DFT results

Compound  Symmetry  experiment  Functional  Volume per atom [Å³/atom]
GaAgSeS  I2_12_12_1, orthorhombic  -  GGA-PBEsol  22.5
Ge3ZnO4  Pmm2, orthorhombic  -  rVV10  15.6
ZnSiN2 (zinc silicon nitride)  P3m1, trigonal  -  GGA-PBE  10.7
Ga5InAl2As8  Cm, monoclinic  -  r²SCAN  23.4
B27 titanium monosilicide  -  -  GGA-PBEsol  14.5
AlSc2N3  C2/m, monoclinic  -  r²SCAN  10.5
GeSiO4  Pmn21  -  rigid-ion Morse (force field)  8.9
trigonal BaSi2  P-3m1  volume 25.20 Å³/atom (diffraction)  PET-OMat-S (machine-learned potential)  25.7
PbCdMg2F8  I4/mmm, tetragonal  -  PET-MAD-S 1.6 (machine-learned potential)  12.5
Mg3Cd  Pm-3m  -  GGA-PBE  21.9
AgCa  P4/mmm, tetragonal  AgCa (Cmcm): volume 27.22 Å³/atom (diffraction)  PW91  25.5
GaYO3  R-3c, rhombohedral  -  revPBE  11.7
NbReSi4  P-1  -  PET-OMAD-S (machine-learned potential)  13.6
Al2HfMoO8  Cm  -  PET-OMat-S+D3(BJ) (machine-learned potential)  12.0
Ni4Ti4Si3Ge  P-43m, cubic  -  MACE-MPA-0+D3(BJ) (machine-learned potential)  14.1
Zn2MgCd3O6  P31m, trigonal  -  GGA-PBEsol  13.8